First-principles data

Crystal  Symmetry  System  experiment  Method  Volume per atom [Å^3/atom]
CaZnCo2Al8  Cmmm  -  -  MACE-MPA-0 (machine-learned potential)  17.4
NiO  P42/mmc  uniaxial strain ε = +1% along [100]  unstrained NiO (Fm-3m): volume 9.11 Å³/atom (diffraction)  PBE  10.1
Hf2Ta  P-3m1  pressurized to 1 GPa  -  PBE  21.0
Al4Zr2C5  R-3m  -  Al4Zr2C5 (R3m): volume 11.86 Å³/atom (diffraction)  r²SCAN  12.0
RuCoIrPtSi8  Pmm2  -2.4% biaxial strain in the (001) plane  -  r²SCAN  14.4
NaMnF4  P21/c  +1% biaxial strain in the (001) plane  unstrained NaMnF4 (P21/c): volume 12.78 Å³/atom (diffraction)  PBE  13.7
RbCdBr3  P63mc  -  -  rSCAN  34.0
α-quartz SiO2  -  -  volume 12.56 Å³/atom (diffraction)  LDA  11.5
ZnO  -  -  volume 11.90 Å³/atom (298 K, diffraction)  PBE+D4  12.1
Sb4Se2STe3  Cm  +4.5% (010) biaxial strain  -  PBEsol  30.0
Ag2CuSn  Pm  +0.8% uniaxial strain along [010]  -  PBE  17.9
SnPtS4  P3m1  +1.6% (0001) biaxial strain  -  LDA  20.0
BaSr2Cl6  P-6  -1.5% (0001) biaxial strain  -  r²SCAN  26.3
La2CdSnO6  P21/c  -  -  PBEsol  14.1
Ta3Nb3C2N4  Pm  -0.5% (010) biaxial strain  -  PBE  11.7
cubic double perovskite Sr2ZnWO6  -  -  volume 12.59 Å³/atom (diffraction)  r2SCAN+rVV10  12.5
Cs2MgH2F2  I4/mmm  -1.5% uniaxial strain along [001]  -  PBEsol  18.3
PtSTe  P3m1  pressurized to 1 GPa  -  r2SCAN+D3(BJ)  20.4
Li2ZnVO4  P-6m2  -  -  WC  10.0
LiZnAuSn  F-43m  -  -  r2SCAN+SOC  17.3
Ba2LaTaO6  C2/m  -1% (001) biaxial strain  -  PET-MAD-S 1.6 (machine-learned potential)  16.0
B1 TaC  -  uniaxial strain ε = -1% along [111]  unstrained TaC (Fm-3m): volume 11.04 Å³/atom (diffraction)  rev-vdW-DF2  11.1
Ta2Nb3P5  R-3m  -  -  PBE  16.3
ScInN2  R-3m  uniaxial strain ε = -1.5% along [0001]  -  r²SCAN  11.9
CoNiB  Fmmm  pressurized to 8 GPa  -  PBEsol  8.2
Bi2Sr2MgCu2O8  I4/mmm  -  -  PBE+D3(BJ)  13.8
anatase-type ZrO2  I41/amd  -  ZrO2 (P21/c): volume 11.70 Å³/atom (diffraction)  PET-OMAD-S (machine-learned potential)  14.2
Fe2HfSi2  Pbcm  -1.5% (100) biaxial strain  -  PBE  12.8
LuFe3Al2  P-62m  -  -  PBE  15.2
In4Bi3Sb  P-43m  -  -  SevenNet-l3i5 (machine-learned potential)  39.3
SrInGe  Pnma  uniaxial strain ε = +2% along [100]  -  MACE-MPA-0 (machine-learned potential)  28.1
hcp Os  -  pressurized to 2.5 GPa  Os (P63/mmc) at ambient pressure: volume 13.99 Å³/atom (diffraction)  MACE-MPA-0 (machine-learned potential)  14.2